Computed values

formula & symmetry & system & experiment & theory & calculated band gap [eV] \\
\hline
Pt$_4$Si$_3$Ge & Pm & - & - & vdW-DF-cx & 0.0 \\
SnPtS$_4$ & Imma & on the lattice of SnPtSe4 & - & DFT-HSE06 & 1.8 \\
LaLuS$_3$ & Pnma & - & - & DFT-HSE06 & 3.4 \\
Ir$_3$RhCu & Cm & - & - & PBEsol+DMFT & 0.0 \\
SrMgAl$_4$ & P6/mmm & -1% uniaxial strain along [11-20] & - & DFT-HSE06 & 0.0 \\
Cu$_2$CdIn$_2$Se$_3$S$_2$ & Cm & - & - & vdW-DF2 & 0.0 \\
Li2CaMgBr4Cl2 & P1 & -1% uniaxial strain along [010] & - & M11 & 10.7 \\
Ag$_2$CuSiS$_4$ & I$\bar{4}$ & - & - & DFT-HSE06 & 0.0 \\
Pd$_2$Cu$_2$Sn & I4mm & on the lattice of Au2Cu2Sn & - & DFT-HSE06 & 0.0 \\
SrLa$_2$SnO$_6$ & R$\bar{3}$ & - & - & r2SCAN+rVV10 & 4.4 \\
Sr$_2$Ca$_2$Bi$_2$S & I4/mmm & -4.5% uniaxial strain along [001], other dimensions held & - & GW (G0W0 from HSE06) & 1.1 \\
Ti$_4$Pt$_4$SnSi$_3$ & I$\bar{4}$2m & - & - & r2SCAN50 & 3.5 \\
YTi2Al6 & P6/mmm & on the lattice of YSc2Al6 & - & HISS & 0.0 \\
Na$_2$MgSnBr$_6$ & R3 & - & - & DFT-HSE06 & 3.9 \\
MoWNb2S4Se4 & Pmm2 & - & - & HSE06+D3(BJ) & 0.0 \\
Cu$_2$GeS$_3$ & Imm2 & +2.4% uniaxial strain along [001], other dimensions held & unstrained Cu2GeS3 (Cc): band gap 1.59 eV (exciton photoluminescence) & DFT (LDA) & 0.0 \\
Sn5GeSiC & Pm & - & - & DFT-PBEsol & 0.0 \\
Rb$_4$OSe & P4/mmm & - & - & DFT-PBEsol & 1.0 \\
AuInSe2 & C2 & - & - & WC & 0.9 \\
wurtzite ZnO & P63mc & -0.8% biaxial strain in the (11-20) plane & unstrained ZnO (P63mc): band gap 3.2 eV (300 K) & DFT-PBEsol & 0.7 \\
Rb2Sc2F4Br3Cl & I4mm & -1.5% biaxial strain in the (001) plane & - & DD-RSH-CAM & 7.8 \\
Al$_5$N$_2$P$_2$As & R3m & -2% uniaxial strain along [1-100] & - & DFT-HSE06 & 0.0 \\
GeClBr & C2/m & at 2 GPa & - & DFT-r2SCAN & 2.6 \\
AgGaSeTe & Cc & - & - & WC & 0.2 \\
InAl$_3$As$_4$ & P3m1 & - & - & DSH & 2.0 \\
LaY$_3$Pd$_4$O$_{10}$ & Pm & -1.2% biaxial strain in the (001) plane & - & DFT-HSE06 & 3.0 \\
Rb$_2$LiBiCl$_6$ & Fm$\bar{3}$m & - & - & WC & 3.5 \\
Ba$_2$Ga$_4$Te$_3$Se$_5$ & Pm & - & - & DFT-HSE06 & 2.1 \\
BaGe2O5 & P-1 & - & - & HISS & 5.1 \\
Cs4Sn3PbSb4 & P3m1 & - & - & GW (G0W0 from r2SCAN) & 0.4 \\
Cd$_3$Zn$_2$S$_5$ & R3m & - & - & HSE12 & 2.6 \\
ε-InSe & P-6m2 & - & band gap 1.31 eV (4 K, near-band-edge photoluminescence peak) & RS-DDH & 1.2 \\